First-principles data

Formula  Symmetry  System  Functional  Result  expt.
TaW3Si8  Fmmm  Al_Si center (next to 5 Si and 5 W), 1 in 16  WC  density of states within about 0.4 eV of the Fermi energy 0.256 states/eV per atom  -
3R-MoSe2  R3m  2D sheet, 4 layers  rVV10  theoretical direct band gap 1.229 eV  bulk MoSe2 (2H, P63/mmc): smallest direct gap 1.69 eV (single crystal, 77 K, A exciton series limit, E perpendicular to c, exciton absorption series)
SnO  Pnma  2D sheet, 3 layers  optB88-vdW  ionisation energy 5.13 eV  SnO (P4/nmm): ionisation energy 4.65 eV (film, p-type, measured in air, photoelectron spectroscopy in air)
InAlSb2 (11-20)  P3m1  8.9 Å film  PBEsol  electron affinity 3.94 eV  -
SnC  Fm-3m  -  PBE  density of states within about 0.2 eV of the Fermi energy 0.429 states/eV per atom; average v_F 6.363 10⁵ m/s  -
AgCu2Sn (100)  Pmn2_1  8.9 Å film  PBE  WF 4.43 eV  -
MgCdZn2S4 (11-20)  P3m1  3.9 Å film  PBE  ionisation energy 6.41 eV  -
Ni2HgSi  -  (110) thin film, about 8 Å thick (on the ordered crystal's own axes)  PBE  WF 4.60 eV  -
Ta3Mo3N4  P4mm  -  SevenNet-l3i5 (machine-learned potential)  E_form -0.77 eV atom⁻¹  -
SnGeSeTe  Pmn2_1  Bi_Sn center, under -3% of biaxial strain in the (010) plane (on the ordered crystal's own axes), 25% Bi  rev-vdW-DF2  cell parameter a 4.076 angstrom; c lattice constant 4.337 angstrom; mean distance between the dopant and its 5 nearest neighbours 2.985 angstrom; volume change per atom -0.918 %  -
AlIn3Ga2P2Sb4  C2  -  LDA  atomic volume 27.7 Å³/atom  -
cubic CdSe  F-43m  -  SevenNet-l3i5 (machine-learned potential)  G_Hill 13.74 GPa; E_Hill 37.39 GPa; C11 55.41 GPa; C12 39.18 GPa; C44 19.56 GPa; Hill-averaged Poisson ratio 0.360  CdSe (F-43m): Young's modulus 53 GPa (film, on GaSb (211)B substrate, nanoindentation); CdSe (P63mc): shear modulus 15.29 GPa (polycrystal, 295 K, from pulse-echo speeds of sound), Poisson's ratio 0.37